DFT results

compound, symmetry, case, expt., theory, result
Sc₄P₂SbAsO₁₆, #71, +2.4% axial strain along [010] at fixed cross-section, -, r2SCAN meta-GGA, E_onset (α = 10 μm⁻¹) 4.998 eV; reflectivity R(λ = 589 nm) 12.66 %; index of refraction at 589 nm 2.105; extinction coefficient κ (λ = 589 nm) 0.004; index of refraction at 193 nm 2.154; extinction coefficient κ (λ = 193 nm) 0.890
1T-VTe2, P-3m1, spins ferromagnetic, -, GGA-PBEsol, magnetic moment per atom 0.34 μ_B/atom
SrMg₂InGe, #107, -, -, r2SCAN meta-GGA, formation energy from the elements -0.47 eV/atom
In₂Sc₃GaN₆, #6, -, -, r2SCAN meta-GGA, vt (polycrystal) 4.320 km/s; Debye temperature from elastic wave velocities 631.4 K
PtB₂SiO₆, #148, -, -, GGA-PBEsol, V/N 8.9 Å³/atom
Kr, Im-3m, -, Kr (Fm-3m): band gap 11.59 eV, MGGAC, calculated lowest direct bandgap 9.262 eV
Ca3SiO, Imma, +0.5% uniaxial strain along [010], unstrained Ca3SiO (Pnma): volume 20.98 Å³/atom (diffraction), r2SCAN meta-GGA, V/N 21.0 Å³/atom
C₇H₆N₂S₈, #5, -, -, r2SCAN+D3(BJ), V/N 14.1 Å³/atom
Ca₂ZrTiN₄, #99, -, -, r2SCAN meta-GGA, hole effective mass (harmonic mean over directions) 0.568 mₑ
In7GaTe3Se5, P3m1, -, -, MACE-MPA-0+D3(BJ) (machine-learned potential), V/N 31.4 Å³/atom
Hf₃ZrSb₄O₂, #38, -, -, GGA-PBEsol, calculated electronic band gap 0.00 eV
Na₃Mn₂BiO₆, #12, at a pressure of 5 GPa, -, HSE06 hybrid DFT, calculated lowest direct bandgap 2.422 eV; largest atomic spin magnetic moment 3.727 μB
PrScSb, #139, -, -, GGA-PBEsol, formation energy from the elements -0.82 eV/atom
MgY2Ag, I-4m2, -, -, GGA-PBEsol, electronic DOS in a window of about ±0.4 eV centered on the Fermi energy 0.944 states/eV per atom; ΔE vs. P4mm order 20.08 meV atom⁻¹
In3PAs2, I-4m2, -, -, LAK, formation energy from the elements -0.45 eV/atom
Ca2Al2S5, P-3m1, -, -, PBEsol+D3(BJ), hole effective mass (harmonic mean over directions) 0.688 mₑ